DFT results

Sb (elemental antimony) [Im-3m] by DFT (PBE) -> density 7.424 g/cm³, mean distance to the nearest neighbour 3.283 Å, lattice constant a 3.791 Å, shortest distance from Sb to another atom 3.283 Å; vs observed: Sb (grey, R-3m): density 6.68 g/cm³ (293 K)
WSO6 [P4mm] by DFT (PBE) -> density 5.110 g/cm³, mean distance to the nearest neighbour 1.611 Å, lattice constant a 4.872 Å, lattice constant c 4.270 Å, mean distance from the S site to its 3 nearest neighbours 1.566 Å
HfSiCSn [Pmm2] by DFT (PBE) -> density 7.553 g/cm³, mean distance to the nearest neighbour 2.183 Å, lattice constant a 3.060 Å, lattice constant b 3.251 Å, lattice constant c 7.452 Å, mean distance from the Hf site to its 4 nearest neighbours 2.921 Å
ordered Al0.5Sc0.5N [P4/mmm] by DFT (PBE) -> density 4.087 g/cm³, mean distance to the nearest neighbour 2.162 Å, lattice constant a 3.058 Å, lattice constant c 4.344 Å, mean distance from the Al site to its 6 nearest neighbours 2.165 Å
Li3Au [Fm-3m] by DFT (PBEsol) -> density 5.911 g/cm³, mean distance to the nearest neighbour 2.708 Å, lattice constant a 6.255 Å, mean distance from the Au site to its 8 nearest neighbours 2.708 Å; vs observed: a = 6.302 Å (diffraction)
HfVN2 [P4/mmm] by DFT (PBEsol) -> density 10.41 g/cm³, mean distance to the nearest neighbour 2.172 Å, lattice constant a 3.074 Å, lattice constant c 4.344 Å, mean distance from the V site to its 6 nearest neighbours 2.173 Å
FePt (iron platinum) [Pm-3m] by DFT (PBEsol) (remark: not the ground state) -> density 15.26 g/cm³, mean distance to the nearest neighbour 2.608 Å, lattice constant a 3.011 Å, mean distance from the Pt site to its 8 nearest neighbours 2.608 Å; vs observed: FePt (P4/mmm): density 15.5 g/cm³ (equiatomic permanent-magnet alloy)
MoTi3Si4 [Pmmm] by DFT (PBEsol) -> density 5.156 g/cm³, mean distance to the nearest neighbour 2.564 Å, lattice constant a 3.496 Å, lattice constant b 4.309 Å, lattice constant c 7.523 Å, mean distance from the Mo site to its 12 nearest neighbours 2.735 Å